First-principles data

With SevenNet-l3i5 (machine-learned potential), we obtain for Ti₂N₂S in Cmc2₁ an average volume per atom of 18 Å^3/atom.

Calculations on Cd₃HgSe₄ in Pm3̄m with HSE06 hybrid DFT yield an average volume per atom of 23 Å^3/atom.

Calculations on Pt₂NiSn in P4/mmm with r2SCAN meta-GGA yield an average volume per atom of 15 Å^3/atom.

With Tersoff (force field), we obtain for hexagonal-diamond Ge in P63/mmc (+4.5% biaxial strain in the (11-20) plane) an average volume per atom of 24 Å^3/atom. In experiments on unstrained Ge (Fd-3m), the volume is 22.63 Å³/atom (298 K, diffraction).

Calculations on Zr5TaRu8Ga2 in P2/m with r2SCAN meta-GGA yield a smallest first-neighbour distance of tantalum of 2.678 Å and a longest Ta bond length in the first coordination shell of 2.728 Å.

Calculations on NbIr₂ in Cmcm with SevenNet-0 (machine-learned potential) (remark: doubtful: it relaxed to a cell whose proportions differ from the given one's by over 8%) yield a bulk modulus B_0 of 284 GPa.

Calculations on La₄SnSe₃ in I4/mmm ([110] axis strained uniaxially by -0.75%) with AM05 yield a theoretical energy gap of 0.0 eV.

Calculations on WC-type ZrTe with HSE06 hybrid DFT yield an electronic density of states near the Fermi level (within about 0.2 eV) of 0.098 states/eV per atom.

With HSE06 hybrid DFT, we obtain for SrAg₄ in I4/mmm a theoretical energy gap of 0.0 eV.

With PET-OMat-S (machine-learned potential), we obtain for In₃AlAs₂Sb₂ in Amm2 a bulk modulus B_0 of 45 GPa.

Calculations on PdAl₃Bi₃ in I4mm with r2SCAN meta-GGA yield a theoretical energy gap of 0.0 eV.

Calculations on HfTiSi in P4/nmm with PET-MAD-S 1.6 (machine-learned potential) yield a formation energy per atom of -0.8 eV/atom.

Calculations on ZnSn₂Se₃ in Immm with PET-OMat-S (machine-learned potential) yield a minimum optical phonon frequency ω_min at the Γ point (imaginary modes negative) of -91.44 1/cm.

Calculations on Cs3Cu2I in P4/mmm with DFT-LDA yield a C44 of 4.32 GPa, a Poisson's ratio (Voigt–Reuss–Hill average) of 0.297, a v_L (polycrystal) of 2.352 km s⁻¹, an aggregate shear-wave velocity V_S of 1.263 km s⁻¹ and a Debye temperature from elastic constants of 126.8 K.

With PET-OMat-S (machine-learned potential), we obtain for CaZn2S3 in C2/m an average volume per atom of 19 Å^3/atom.

With HSE06 hybrid DFT, we obtain for HgAl₄P₄Te in R3m a formation energy per atom of -0.5 eV/atom.

Calculations on PbBiSe₂F in P4/nmm (lattice fixed to that of BaBiSe₂F) with HSE06 hybrid DFT yield an onset energy of strong light absorption (abs. coeff. 10/μm) of 1.568 eV, an optical reflectance for 589 nm light of 41.84 %, a n at 589 nm of 4.243, an extinction coefficient k at 589 nm of 1.301, a n at 193 nm of 1.383 and an extinction coefficient k at 193 nm of 1.773.

Calculations on Ta₂TiSi₃C₆ in P3m1 with DFT (PBEsol) yield an average volume per atom of 12 Å^3/atom.

Calculations on NiAl₂ in Fm3̄m (lattice fixed to that of PdAl₂) with DFT-LDA (remark: doubtful: differences from other cells or methods may come from unequal k-meshes, smearings or other settings) yield a polycrystalline shear modulus in the Voigt-Reuss-Hill approximation of 43.65 GPa, a Young's modulus (Voigt–Reuss–Hill average) of 107.3 GPa, a C11 of 124.7 GPa, a C12 of 36.51 GPa and a C44 of 43.34 GPa.

Calculations on CaTi2O4-type Fe₃O₄ with DFT (PBEsol) (remark: not the ground state) yield an electronic density of states near the Fermi level (within about 0.4 eV) of 0.932 states/eV per atom, a spin polarization near the Fermi level of -51.30 % and a maximum spin magnetic moment on a single atom of 3.284 μ_B. Measurements on Fe3O4 (Fd-3m) find an ordered moment of 3.82 μB (for Fe, A site, polarized neutron diffraction).

With DFT (PBEsol), we obtain for CaPb₂Te₃ in P3̄m1 a C13 of 34.18 GPa, a C33 of 64.17 GPa, a C44 of 39.47 GPa, a Poisson's ratio (Voigt–Reuss–Hill average) of 0.262, a v_L (polycrystal) of 3.290 km s⁻¹ and an aggregate shear-wave velocity V_S of 1.870 km s⁻¹.

With rMS-RPBEl, we obtain for AsSe2 in C2 a m_h* (harmonic average over directions) of 0.558 m0.

Calculations on YNiAl4Si2 in R-3m with r2SCAN meta-GGA yield an electronic density of states near the Fermi level (within about 0.2 eV) of 0.205 states/eV per atom.

Calculations on TiPd in P4/mmm with SCAN yield a theoretical energy gap of 0.0 eV.